Compound & Space group & System & Theory & Remark & Volume [Å³ per atom] & expt. \\
\hline
trigonal In3AsSb2 & No. 164 & +1.6% uniaxial strain along [0001] & DFT-r2SCAN & - & 26.6 & - \\
tetragonal Ti-Ru-Fe compound Ti3Ru2Fe & No. 123 & at 12 GPa & DFT-r2SCAN & - & 13.3 & - \\
tetragonal SrMoPO2 & No. 123 & - & DFT-PBEsol & - & 15.3 & - \\
NiAs-type BaO & No. 194 & -0.8% biaxial strain in the (11-20) plane & rigid-ion Morse (force field) & - & 20.7 & - \\
trigonal cadmium copper oxide Cd5CuO6 & No. 157 & - & SevenNet-l3i5 (machine-learned potential) & - & 16.2 & - \\
tetragonal platinum germanide Pt3Ge & No. 140 & - & DFT-r2SCAN & - & 15.3 & - \\
tetragonal Fe4STe3 & No. 99 & - & r2SCAN+rVV10 & - & 21.3 & - \\
CaZrO3 & Amm2 & - & AM05 & - & 14.1 & CaZrO3 (Pm-3m): volume 12.99 Å³/atom (diffraction) \\
rhombohedral Pb2Y2ZnW2O12 & No. 148 & - & DFT-r2SCAN & - & 12.7 & - \\
MgHfTe2 & P63/mmc & - & r2SCAN+rVV10 & - & 24.6 & - \\
monoclinic Ba-Ca-Rh-In compound BaCaRh4In2 & No. 10 & +3.6% biaxial strain in the (001) plane & PET-OMat-S (machine-learned potential) & - & 26.0 & - \\
FeRhAl2 & P4/mmm & - & SevenNet-0 (machine-learned potential) & - & 12.7 & - \\
rhombohedral aluminum lead zirconium oxide Al2PbZrO6 & No. 146 & R3 order with 54% unlike pairs & DFT-PBEsol & - & 11.0 & - \\
orthorhombic Ag-In compound AgIn5 & No. 65 & -1.6% biaxial strain in the (100) plane & PET-OMat-S (machine-learned potential) & doubtful: it relaxed to a cell whose proportions differ from the given one's by over 8% & 25.6 & - \\
orthorhombic Ti-Cu-Al compound Ti5Cu6Al & No. 71 & - & DFT-PBEsol & - & 13.8 & - \\
monoclinic WPS5 & No. 15 & - & DFT-PBEsol & - & 20.8 & - \\
tetragonal Ga2Al4P3Sb3 & No. 115 & - & DFT-r2SCAN & - & 24.6 & - \\
trigonal RbCrS2O8 & No. 147 & - & DFT-PBEsol & - & 13.9 & - \\
cubic barium ruthenium cobalt oxide Ba2RuCoO6 & No. 225 & - & DFT-PBEsol & - & 12.4 & - \\
HgZnSe2 & Cm & - & DFT-r2SCAN & - & 26.0 & - \\
TiWAlC & P-6m2 & +1% uniaxial strain along [1-100] & PET-MAD-S 1.6 (machine-learned potential) & - & 13.5 & - \\
triclinic Cu2ZnSnSSe3 & No. 1 & - & PET-MAD-S 1.6+D3(BJ) (machine-learned potential) & - & 21.9 & - \\
MnRh2WO8 & Cmmm & -1.2% biaxial strain in the (100) plane & DFT-r2SCAN & - & 10.3 & - \\
N & P21 & - & HSE06+D3 & - & 21.1 & - \\